Calculated properties

When InAl4Sb5 (Imm2) is calculated with AMSET without the carriers' screening of phonons (r2SCAN's bands fitted to HSE06's, with spin-orbit coupling), the μp at 600 K from AMSET is 133 cm²/(V s), the AMSET power factor S²σ at optimal hole doping at 600 K is 28.6 μW/(cm K²), the Seebeck coefficient calculated with AMSET at 600 K and a hole concentration of 10¹⁹ cm⁻³ is 339 μV K⁻¹, the figure of merit zT at 600 K and optimal hole doping, using an assumed value of κl is 0.96, the hole drift mobility along the second-best axis at T = 600 K from AMSET is 122 cm²/(V s) and the polar optical phonon scattering rate of holes in the pure crystal at 600 K is 27.6 per ps.
We ran r²SCAN on AlCdSbS (Pca21, #29) (gap: G0W0, wavelength: 589, thickness: 30) and found that its theoretical Kane energy parameter of the lowest vertical band-to-band transition is 3.89 eV.
We ran r²SCAN on copper(I) sulfide (Cu2S) (P43212, #96) (temperature: 150) and found that its maximum directional lattice thermal conductivity at 150 K from the Boltzmann transport equation with r2SCAN is 2.37 W/mK, its κL (avg., isotopically pure, 150 K, r2SCAN-BTE) is 2.15 W/mK, its proportion of heat-carrying phonon scattering due to four-phonon interactions in an r2SCAN BTE calculation at 150 K is 10.1 %, its phonon mean-free-path at a normalised accumulated thermal conductivity of 0.5 at 150 K (Peierls–Boltzmann equation, r²SCAN) is 27.3 nm, its κph,a (150 K, r2SCAN BTE) is 2.37 W/mK and its r2SCAN lattice thermal conductivity κL in the b direction at 150 K from the phonon Boltzmann equation is 2.37 W/mK.
When orthorhombic perovskite gadolinium orthogallate is calculated with r²SCAN, the mean atomic volume is 11 Å3/atom.
We ran r2SCAN+rVV10 on CoNbO4 (C2/m) and found that its calculated density is 5.13 g/cm^3, its energy above the convex hull of competing phases is 54 meV/atom and its cohesion energy is 6.09 eV atom⁻¹.
We ran r²SCAN on Rh3MgH (Pm-3m, #221) and found that its E_f is -0.2 eV atom⁻¹.
When monoclinic germanium arsenide is calculated with r2SCAN+rVV10, the theoretical minimum direct band gap is 0.65 eV. When it is measured, the band gap is 0.8 eV (monoclinic layered, single crystal, 77 K, scanning tunnelling spectroscopy).
When La2Si3O9 (P63/m) is calculated with HSE06, with r2SCAN's spin-orbit correction, the theoretical band gap energy Eg of the photodiode material is 6.11 eV.
We ran r2SCAN+rVV10 on ZnAlPSe (Pca21) (temperature: 300) and found that its κph ∥ c (300 K, BTE, r2SCAN) is 16.30 W/mK.
When half-Heusler BiCuMg is calculated with r²SCAN, the net magnetic moment μ is 0.0 μB/atom.
We ran Boltzmann equation in r2SCAN, with W's mass set to 65.4 on monoclinic zinc tungstate (temperature: 300, mass of: W, mass: 65.4) and found that its r2SCAN Boltzmann-transport lattice thermal conductivity κ_lat at 300 K, averaged over x, y and z, with the mass of one element artificially changed is 4.66 W/mK, its largest eigenvalue of κ_lat (r2SCAN, phonon BTE, T = 300 K, one element's mass altered) is 6.80 W/mK, its lattice thermal conductivity along the least conductive direction at 300 K (BTE, r2SCAN, one element's atomic mass modified) is 2.84 W/mK, its ratio of maximum to minimum directional lattice thermal conductivity at 300 K from the Boltzmann transport equation with r2SCAN and an altered atomic mass for one element is 2.39, its direction-averaged κL at 300 K without isotope scattering (r2SCAN phonon BTE, modified atomic mass for one element) is 4.70 W/mK and its mean relative phonon linewidth at 300 K (BTE, r2SCAN, one element's mass changed) is 2.54 %.
We ran r²SCAN on MnCoAl2 (P4/mmm) and found that its G is 100 GPa and its Young's modulus of elasticity is 235 GPa.
We ran r²SCAN on Ca2IrO3 (Immm) and found that its mean atomic volume is 13 Å3/atom.
We ran perturbation theory (r2SCAN) on Ge3P4 (P-43m) and found that its electronic contribution to the dielectric constant as entered in AMSET is 14.1.
When RhHgTl3 (Pm-3m) is calculated with r2SCAN+rVV10, the net magnetic moment μ is 0.0 μB/atom.
When AlZr2N MAX phase is calculated with r2SCAN with the coupling to phonons, the r2SCAN Sommerfeld coefficient is 4.85 mJ/(mol K²).